Simulation summary

| Formula | Space group | observed | Method | Volume [Å3/atom] |
|---|---|---|---|---|
| Ca<sub>2</sub>ZnGe<sub>3</sub> | Fddd | - | r2SCAN meta-GGA | 22 |
| Sc<sub>4</sub>In<sub>2</sub>O<sub>9</sub> | P-3 | - | r2SCAN meta-GGA | 12 |
| YCu<sub>2</sub>P<sub>2</sub> | P-3m1 | - | r2SCAN meta-GGA | 17 |
| Er<sub>4</sub>RhTe<sub>3</sub> | P2/c | - | r2SCAN+rVV10 | 28 |
| Ba<sub>3</sub>La<sub>4</sub>O<sub>9</sub> | R3 | - | r2SCAN meta-GGA | 20 |
| pyrite-type osmium disulfide | - | volume = 14.79 Å³/atom (diffraction) | r2SCAN meta-GGA | 15 |
| C<sub>3</sub>N<sub>3</sub>F<sub>3</sub> | C2/c | - | r2SCAN+D4 | 13 |
| ScTiP | P4/nmm | - | r2SCAN meta-GGA | 17 |
| Ca2InSbO6 | R3 | - | r2SCAN meta-GGA | 13 |
| antiperovskite Mn<sub>3</sub>ZnN | - | volume = 11.88 Å³/atom (diffraction) | r2SCAN meta-GGA | 12 |
| LiNi<sub>4</sub>Sb<sub>12</sub> | Im-3 | - | r2SCAN meta-GGA | 23 |
| Cu2CoSiO5 | C2/m | - | r2SCAN+U | 12 |
| Gd<sub>3</sub>CuO<sub>6</sub> | P-1 | - | r2SCAN meta-GGA | 13 |
| Mn<sub>2</sub>Sn<sub>3</sub>O<sub>8</sub> | P6<sub>3</sub>mc | - | r2SCAN meta-GGA | 13 |
| Cd<sub>2</sub>ZnS<sub>3</sub> | Cmc2<sub>1</sub> | - | r2SCAN meta-GGA | 23 |
| defect chalcopyrite mercury thiogallate | - | volume = 22.21 Å³/atom (diffraction) | r2SCAN+rVV10 | 22 |